Calculated properties

rev-vdW-DF2 run on AsGe2SbTe5 (P3m1), under biaxial strain of -1.5% in the (0001) plane finished: cell volume per atom = 28.4 Å³/atom
PET-MAD-S 1.6 (machine-learned potential) run on tungsten molybdenum nitride WMo3N4 (P63mc), under biaxial strain of +2% in the (0001) plane finished: cell volume per atom = 10.3 Å³/atom
LDA run on SnSiC2 (P-4m2) finished: cell volume per atom = 12.4 Å³/atom
GGA-PBEsol run on intermetallic TiW (Cmmm), under biaxial strain of -2% in the (001) plane finished: cell volume per atom = 15.4 Å³/atom
PET-OMat-S (machine-learned potential) run on intermetallic NiCu3Al4 (Pmmm), +3.6% [100] uniaxial strain finished: cell volume per atom = 12.9 Å³/atom
PET-MAD-S 1.6 (machine-learned potential) run on intermetallic Ti2TaW3Al10 (P4mm) finished: cell volume per atom = 15.4 Å³/atom
r²SCAN run on lead copper oxide PbCu2O3 (Cmmm) finished: cell volume per atom = 13.7 Å³/atom
r2SCAN+D3(BJ) run on BrMoTe4 (P-1), at 4 gigapascals finished: cell volume per atom = 27.0 Å³/atom
r²SCAN run on RbPbI2Br (Pmmm), at 1.5 GPa finished: cell volume per atom = 41.6 Å³/atom
GGA-PBE run on cadmium manganese oxide CdMnO2 (R-3m), under biaxial strain of -2.4% in the (0001) plane finished: cell volume per atom = 12.1 Å³/atom
PBE+D3(BJ) run on SiO2 (Fd-3m), +3.6% uniaxial strain along [001] finished: cell volume per atom = 17.3 Å³/atom [observed: unstrained SiO2 (Fd-3m): volume 15.04 Å³/atom (diffraction)]
GGA-PBE run on AuCu3-type LaSn3, +2.25% [001] uniaxial strain finished: cell volume per atom = 28.1 Å³/atom [observed: unstrained LaSn3 (Pm-3m): volume 27.17 Å³/atom (diffraction)]